Simulation summary

## delafossite AgAlO2 (R-3m)
r²SCAN results
remark: without LO-TO splitting
highest zone-center phonon frequency: 712 cm-1
lab value: highest zone-centre phonon 711 cm⁻¹ (3-layer polytype, powder, Raman)